Calculations on tetragonal BiAg2Ba5 (space group I4/mcm) with DFT-r2SCAN yield a d ln μ/d ln V of the magnetic moment μ of 0.00 and a bulk modulus under hydrostatic loading of 20.2 GPa.
With r2SCAN+U, we obtain for tetragonal FeMnSr3O7 (space group I4mm) a d ln μ/d ln V of the magnetic moment μ of 0.32 and a bulk modulus under hydrostatic loading of 144 GPa.
With r2SCAN+rVV10, we obtain for Sr2Sc2Bi2S (space group I4/mmm) a d ln μ/d ln V of the magnetic moment μ of 1.89 and a bulk modulus under hydrostatic loading of 49.0 GPa.
Calculations on monoclinic Nb7S12 (space group C2/m) with r2SCAN+rVV10 yield a d ln μ/d ln V of the magnetic moment μ of 2.57 and a bulk modulus under hydrostatic loading of 60.0 GPa.
With DFT-r2SCAN, we obtain for Mn5Ga (space group Cmmm) a d ln μ/d ln V of the magnetic moment μ of 0.63 and a bulk modulus under hydrostatic loading of 83.4 GPa.
Calculations on cubic Cr4InSe8 (space group F-43m) with DFT-r2SCAN yield a d ln μ/d ln V of the magnetic moment μ of 0.56 and a bulk modulus under hydrostatic loading of 52.5 GPa.
Calculations on orthorhombic Mn2CrB4 (space group Immm) with DFT-r2SCAN yield a d ln μ/d ln V of the magnetic moment μ of 2.72 and a bulk modulus under hydrostatic loading of 209 GPa.
With DFT-r2SCAN, we obtain for Mn (space group R3c) a d ln μ/d ln V of the magnetic moment μ of 0.79 and a bulk modulus under hydrostatic loading of 65.9 GPa. In experiments on Mn (I-43m), the bulk modulus is 131 GPa (powder, X-ray diffraction in a diamond anvil cell to 42 GPa).
With DFT-r2SCAN, we obtain for tetragonal PtPdNi6 (space group P4/mmm) a d ln μ/d ln V of the magnetic moment μ of 0.76 and a bulk modulus under hydrostatic loading of 214 GPa.
Calculations on hexagonal AlCe3 (space group P6_3/mmc) with DFT-r2SCAN yield a d ln μ/d ln V of the magnetic moment μ of 2.21 and a bulk modulus under hydrostatic loading of 39.2 GPa.
With DFT-r2SCAN, we obtain for orthorhombic Cr2AsN (space group Pmmn) a d ln μ/d ln V of the magnetic moment μ of 0.95 and a bulk modulus under hydrostatic loading of 150 GPa.
Calculations on MgFe4Sn6 (space group I-42m) with DFT-r2SCAN yield a d ln μ/d ln V of the magnetic moment μ of 1.46 and a bulk modulus under hydrostatic loading of 71.1 GPa.
Calculations on tetragonal AuPd6Rh (space group P4/mmm) with DFT-r2SCAN yield a d ln μ/d ln V of the magnetic moment μ of 0.53 and a bulk modulus under hydrostatic loading of 185 GPa.
Calculations on orthorhombic Ag2CoSc3 (space group Cmmm) with DFT-r2SCAN yield a d ln μ/d ln V of the magnetic moment μ of 1.01 and a bulk modulus under hydrostatic loading of 90.7 GPa.
With DFT-r2SCAN, we obtain for cubic CuFe4Mo (space group F-43m) a d ln μ/d ln V of the magnetic moment μ of 1.54 and a bulk modulus under hydrostatic loading of 170 GPa.
Calculations on triclinic Ir2Mn2Ca3O12 (space group P1) with r2SCAN+U yield a d ln μ/d ln V of the magnetic moment μ of 1.69 and a bulk modulus under hydrostatic loading of 141 GPa.
With DFT-r2SCAN, we obtain for rhombohedral GaRu2CoSc4 (space group R-3m) a d ln μ/d ln V of the magnetic moment μ of 2.29 and a bulk modulus under hydrostatic loading of 119 GPa.
With DFT-r2SCAN, we obtain for Sr2LaIrO6 (space group R-3) a d ln μ/d ln V of the magnetic moment μ of 0.04 and a bulk modulus under hydrostatic loading of 128 GPa.
With DFT-r2SCAN, we obtain for tetragonal ZnCu4Ti3 (space group P4/mmm) a d ln μ/d ln V of the magnetic moment μ of 1.42 and a bulk modulus under hydrostatic loading of 138 GPa.
With DFT-r2SCAN, we obtain for orthorhombic Ir5Mn3 (space group Cmmm) a d ln μ/d ln V of the magnetic moment μ of 1.19 and a bulk modulus under hydrostatic loading of 247 GPa.
Calculations on TaVSi (space group P-62m) with DFT-r2SCAN yield a d ln μ/d ln V of the magnetic moment μ of 1.53 and a bulk modulus under hydrostatic loading of 206 GPa.
Calculations on monoclinic TiHf2Se4 (space group C2/m) with DFT-r2SCAN yield a d ln μ/d ln V of the magnetic moment μ of 1.82 and a bulk modulus under hydrostatic loading of 70.6 GPa.
Calculations on monoclinic Al9Pd3Sc2 (space group C2/c) with DFT-r2SCAN yield a d ln μ/d ln V of the magnetic moment μ of 2.07 and a bulk modulus under hydrostatic loading of 118 GPa.
With DFT-r2SCAN, we obtain for ZrTaO4 (space group P21/c) a d ln μ/d ln V of the magnetic moment μ of 8.58 and a bulk modulus under hydrostatic loading of 233 GPa.
Calculations on cubic GaNiV6 (space group Pm-3) with DFT-r2SCAN yield a d ln μ/d ln V of the magnetic moment μ of 1.63 and a bulk modulus under hydrostatic loading of 194 GPa.
Calculations on tetragonal Pd9CrZr2 (space group P4/mmm) with DFT-r2SCAN yield a d ln μ/d ln V of the magnetic moment μ of 0.55 and a bulk modulus under hydrostatic loading of 174 GPa.
With r2SCAN+rVV10, we obtain for orthorhombic Sn2InMnSe5 (space group Cmc2_1) a d ln μ/d ln V of the magnetic moment μ of 0.10 and a bulk modulus under hydrostatic loading of 20.6 GPa.
Calculations on cubic InPtNi4 (space group F-43m) with DFT-r2SCAN yield a d ln μ/d ln V of the magnetic moment μ of 1.56 and a bulk modulus under hydrostatic loading of 196 GPa.
Calculations on tetragonal MnSbO (space group P4/nmm) with r2SCAN+rVV10 yield a d ln μ/d ln V of the magnetic moment μ of 0.21 and a bulk modulus under hydrostatic loading of 47.5 GPa.
Calculations on cubic K2Ni2S3O12 (space group P2_13) with r2SCAN+U yield a d ln μ/d ln V of the magnetic moment μ of -0.02 and a bulk modulus under hydrostatic loading of 67.0 GPa.
Calculations on tetragonal Ti2LaBa2O7 (space group I4/mmm) with r2SCAN+U yield a d ln μ/d ln V of the magnetic moment μ of 0.90 and a bulk modulus under hydrostatic loading of 136 GPa.
Calculations on rhombohedral FeBi2SrO6 (space group R3) with r2SCAN+U yield a d ln μ/d ln V of the magnetic moment μ of 0.05 and a bulk modulus under hydrostatic loading of 110 GPa.